At the PBE+D3(BJ) level, hexagonal tantalum selenide TaSe2 [P6_3/mmc, no. 194] shows a density of 8.758 g/cm³, a mean distance to the nearest neighbour of 2.595 Å, a lattice constant a of 3.422 Å, a lattice constant c of 12.67 Å and a mean distance from the Se site to its 3 nearest neighbours of 2.595 Å. Experiment gives TaSe2 (P63/mmc) a density of 8.669 g/cm³ (2H) and a = 3.436 Å (powder XRD). At the PBEsol level, hexagonal titanium oxide TiO [P6_3/mmc, no. 194] shows a density of 5.650 g/cm³, a mean distance to the nearest neighbour of 2.123 Å, a lattice constant a of 2.819 Å, a lattice constant c of 5.457 Å and a shortest distance from Ti to another atom of 2.123 Å. As measured, TiO (phase not stated) has a density of 4.93 g/cm³. At the PBE level, rhombohedral As1 B1 In1 N1 [R3m, no. 160] shows a density of 5.810 g/cm³, a mean distance to the nearest neighbour of 1.849 Å, a lattice constant a of 3.497 Å, a lattice constant c of 17.38 Å and a mean distance from the As site to its 3 nearest neighbours of 2.162 Å. At the PBEsol level, rhombohedral ordered Sc0.5Al0.5N [R-3m, no. 166] shows a density of 4.268 g/cm³, a mean distance to the nearest neighbour of 2.109 Å, a lattice constant a of 3.030 Å, a lattice constant c of 14.68 Å and a mean distance from the Al site to its 6 nearest neighbours of 2.083 Å. At the PBE level, tetragonal Na1 Nb1 O6 Sb2 [P4mm, no. 99] shows a density of 5.050 g/cm³, a mean distance to the nearest neighbour of 2.065 Å, a lattice constant a of 3.868 Å and a mean distance from the Sb site to its first shell of neighbours of 2.260 Å. According to r2SCAN, rhombohedral B5 N2 P3 [R3m, no. 160] has a density of 3.092 g/cm³, a mean distance to the nearest neighbour of 1.740 Å, a lattice constant a of 2.981 Å, a lattice constant c of 36.63 Å and a mean distance from the N site to its 4 nearest neighbours of 1.740 Å. At the LDA level, cubic scandium aluminum nitride Sc3AlN [Pm-3m, no. 221] shows a density of 3.602 g/cm³, a mean distance to the nearest neighbour of 2.343 Å, a lattice constant a of 4.328 Å and a mean distance from the Al site to its 12 nearest neighbours of 3.060 Å. In the lab, Sc3AlN (Pm-3m) shows a = 4.4 Å (cubic). At the PBEsol level, La2ScAlO6 [Pm] shows a density of 4.983 g/cm³, a mean distance to the nearest neighbour of 1.993 Å, a lattice constant a of 5.867 Å, a lattice constant b of 3.939 Å, a lattice constant c of 6.778 Å and a β of the conventional cell of 108.5 °.